DFT results

crystal; space group; system; measured; method; remark; result
Ti2AlC MAX phase; P63/mmc; -2% uniaxial strain along [1-100]; "unstrained Ti2AlC (211 MAX phase, P63/mmc): density = 4.1 g/cm³; unstrained Ti2AlC (H phase, Cr2AlC type, P63/mmc): a = 3.06, c = 13.62 Å"; DFT (r2SCAN); -; "a 3.012 Å; c 13.76 Å; crystallographic density D_x 4.091 g/cc; mean nearest-neighbour distance 2.280 Å; distance from carbon to the closest atom in its first coordination shell 2.080 Å; d_max from C to its first coordination shell 2.102 Å"
stannite-type CZGSe; -; external pressure of 1 GPa; Cu2ZnGeSe4 (I-42m) at ambient pressure: volume = 21.73 Å³/atom (diffraction); DFT-PBEsol; -; mean atomic volume 21 Å3/atom
ordered GeS1.5Te0.5; -; two-dimensional (2D) nanosheet, biaxial in-plane strain ε = +1.6%; -; hybrid DFT (HSE06); doubtful; E_vac − E_F 5.4 eV
Cd2HgSSe2; P-3m1; -; -; PET-OMAD-S (machine-learned potential); -; formation energy from the elements -0.4 eV per atom
In2ZnSiO4; No. 12; (001)-plane biaxial strain: +3%; -; DFT (r2SCAN); -; "optical reflectivity at a wavelength of 589 nm 40.45 %; real part of the complex refractive index at 589 nm 2.913; absorption index k at 589 nm 2.063; real part of the complex refractive index at 193 nm 1.499; absorption index k at 193 nm 0.912"
karrooite (magnesium dititanate); -; strained +5.4% in shear between [010] and [100]; -; DFT-PBEsol; doubtful; hole eff. mass (directional harmonic avg.) 1.054 m0
Ti3NiS6; No. 148; -; -; DFT-PBEsol; -; electronic density of states near the Fermi level (within about 0.2 eV) 0.362 states/eV per atom
cubic Sc3In; -; -; -; DFT (LDA); -; bulk modulus B_0 72 GPa
KBiSTe; No. 160; -; -; DFT-PBEsol; -; "elastic stiffness coefficient c33 49.26 GPa; elastic stiffness coefficient c44 20.23 GPa; Hill-averaged Poisson ratio 0.263; polycrystalline longitudinal sound velocity 3.264 km s⁻¹; transverse sound velocity v_t of the polycrystalline aggregate 1.851 km s⁻¹; Debye temperature Θ_D from the average sound velocity 195.0 K"
Rb3ReO4; No. 44; ε_[001] = +2.4%, uniaxial; -; DFT (r2SCAN); -; "strong-absorption onset (α = 10 μm⁻¹) 3.225 eV; optical reflectivity at a wavelength of 589 nm 12.98 %; real part of the complex refractive index at 589 nm 2.126; absorption index k at 589 nm 0.032; real part of the complex refractive index at 193 nm 1.289; absorption index k at 193 nm 0.652"
CIN; No. 160; external pressure of 2 GPa; -; r²SCAN+D3(BJ); -; CBM effective mass 0.83 m0
Mg2Nb2Sc; No. 139; same cell size and shape as Mg2Hf2Sc; -; SevenNet-0 (machine-learned potential); -; bulk modulus B_0 48 GPa
Fe3Cu2; R-3m; -; -; HISS; not the ground state; calculated energy band gap 0.0 eV
Rb2CuNiCl6; No. 164; -; -; PBEsol+SOC; -; magnetic moment per atom 0.3 μ_B/atom
C6H6N2O5; P21/c; -; -; HSE06+D3; -; calculated energy band gap 4.1 eV
PdCo4; No. 87; -; -; DFT-PBEsol; -; largest atomic spin magnetic moment 1.690 μ_B
In2GaAlN4; No. 44; (001)-plane biaxial strain: +1%; -; hybrid DFT (HSE06); -; calculated energy band gap 1.4 eV
C5H13Cl3N2Cd; P21; -; -; DFT (LDA); -; calculated smallest direct gap 4.192 eV
Cd4HgSTe4; No. 8; -; -; SOGGA11; -; CBM effective mass 0.15 m0
C7H8N4Te; P21; -2% biaxial strain in the (010) plane; -; r²SCAN+D3(BJ); -; hole eff. mass (directional harmonic avg.) 3.257 m0
ZrMnIr; No. 74; -; -; MS-PBEl; -; magnetic moment per atom 0.0 μ_B/atom
SiF4; C2/c; -; -; mBEEF; -; CBM effective mass 0.65 m0
ordered CdS0.5Te0.5; No. 160; -; -; hybrid DFT (HSE06); -; calculated smallest direct gap 0.844 eV
Mg3NbO4; Cmmm; -; -; SevenNet-0 (machine-learned potential); -; mean atomic volume 10 Å3/atom